First-principles data

crystal	symmetry	system	functional	result	observed
Zn₆GaAl₃O₁₂	Cm, No. 8	(001) in-plane biaxial strain of -1%	SevenNet-l3i5 (machine-learned potential)	energy relative to the unstrained cell 1.454 meV/atom; mean in-plane stress, positive in tension -2.096 GPa	-
Hf₂TiCN₂	P3m1, No. 156	-	GGA-PBE	density of states within about 0.2 eV of the Fermi level 0.305 states/eV per atom	-
NbZrCrN₃	I4mm, No. 107	(001) in-plane biaxial strain of +0.5%	GGA-PBE	strain normal to the (001) plane -0.337 %	-
Cs2SnI6	Fm-3m	-	PBEsol+D3	lowest optical phonon at the zone centre (negative if imaginary) 11.61 cm⁻¹	-
AuCu3-type YIn3	Pm-3m	-	GGA-PBE	volume 25.3 Å³ per atom	volume 24.33 Å³/atom (diffraction)
In₄GaP₅	Cm, No. 8	-	PET-OMat-S+D3(BJ) (machine-learned potential)	shear modulus (Hill average) 33.73 GPa; Young's modulus (Hill average) 86.69 GPa	-
In₄PN₃	P4̄3m, No. 215	-	MACE-MPA-0+D3(BJ) (machine-learned potential)	formation energy 0.01 eV per atom	-
Fe₂Co₃Ni₃	P4̄m2, No. 115	-	r²SCAN	net magnetic moment 1.58 μB per atom	-
Ge₃Si	R3̄m, No. 166	(0001) in-plane biaxial strain of +1.5%, no out-of-plane cell relaxation	GGA-PBE	energy relative to the unstrained cell 5.457 meV/atom; mean in-plane stress, positive in tension 2.431 GPa	-
Mg₂SnGeN₄	Pc, No. 7	(100) in-plane biaxial strain of +1.5%, no out-of-plane cell relaxation	mBJ	mean electron effective mass 0.28 electron masses	-
MgFeO₂	P4/mmm, No. 123	-	GGA-PBEsol	net magnetic moment 0.76 μB per atom	-
InGaSSe	P6̄m2, No. 187	-	HSE06@PBE	theoretical band gap 1.28 eV	-